DFT results

As measured, unstrained TaInO4 (P2/c) has a volume of 11.98 Å³/atom (diffraction). Calculations on monoclinic TaInO4 (-1% biaxial strain in the (001) plane) with PBEsol yield a volume of 12 Å³ per atom.
Calculations on rhombohedral Mg3Au2 in R-3m with r2SCAN yield a formation energy of -0.3 eV per atom.
With PBEsol, we obtain for orthorhombic Mn4NbTi3 in Fmmm a formation energy of -0.3 eV per atom.
With PBEsol, we obtain for hexagonal ordered Lu2In0.5Ga0.5N in P-6m2 (on the lattice of Y4InGaN2) a density of states within about 0.2 eV of the Fermi level of 0.503 states/eV per atom, a shear modulus (Hill average) of 52.95 GPa, a Young's modulus (Hill average) of 126.4 GPa, an elastic constant C11 of 145.5 GPa, an elastic constant C12 of 35.75 GPa and an elastic constant C13 of 29.83 GPa.
Calculations on tetragonal YSr2O3F in P4/nmm with optPBE-vdW yield a hole mass (harmonic mean over directions) of 1.155 m_e.
With MACE-MPA-0 (machine-learned potential), we obtain for orthorhombic Ni4Zr3Si3Ge in Imm2 (-2% biaxial strain in the (001) plane) a volume of 14 Å³ per atom.
Calculations on trigonal MoW4TaAs6 in P3m1 (-0.8% uniaxial strain along [0001]) with PBEsol yield a density of states within about 0.4 eV of the Fermi level of 0.971 states/eV per atom, an energy relative to the unstrained cell of 0.988 meV/atom and a uniaxial stress, positive in tension of -1.936 GPa.
With WC, we obtain for trigonal IrRu3 in P3m1 a computed band gap of 0.0 eV.
Calculations on hexagonal SrNaSb in P6_3/mmc with TPSSh yield a computed smallest direct gap of 0.332 eV.
Calculations on tetragonal CFN in I4mm with rVV10 (remark: without LO-TO splitting) yield a highest zone-center phonon frequency of 2271 cm⁻¹.
Calculations on rhombohedral Al3RhMg2 in R-3m (at 10 GPa) with r2SCAN yield a density of states within about 0.2 eV of the Fermi level of 0.287 states/eV per atom.
With SevenNet-l3i5 (machine-learned potential), we obtain for tetragonal ordered Sr0.5Ba0.5HfO3 in P4/mmm a formation energy of -3.4 eV per atom.